Compound	Space group	System	Theory	Result	measured
thenardite-type Cd2O4Si	-	-	RPBE	c33 225 GPa; c44 22.4 GPa; c66 29.4 GPa	-
rhombohedral O3Rh2	R-3c	single point on the r2SCAN geometry	HISS	calculated band gap 3.73 eV	band gap = 1.4 eV (I)
Ni2SiO4	Fd-3m	-	r²SCAN0	bulk modulus B_0 239 GPa	bulk modulus = 223 GPa (γ, spinel, powder, isothermal, assumed K' = 4.0, hydrostatic X-ray compression)
tetragonal O4VYb	I4_1/amd	-	rev-vdW-DF2	ΔH_f -2.88 eV/atom	-
orthorhombic Cd2O4Sn	-	-	HSE06+D3	ΔH_f -1.43 eV/atom	-
antifluorite ORb2	-	-	B3LYP	calculated band gap 2.84 eV	-
orthorhombic ClFeO	Pmmn	-	PET-OMATPES (a learned potential that was trained on r²SCAN), at its own relaxed structure and not DFT's	volume 17.0 Å3/atom	volume = 16.47 Å³/atom (diffraction)
orthorhombic InNaO6Te2	Pbca	-	r²SCANh	calculated min. direct gap 4.31 eV	-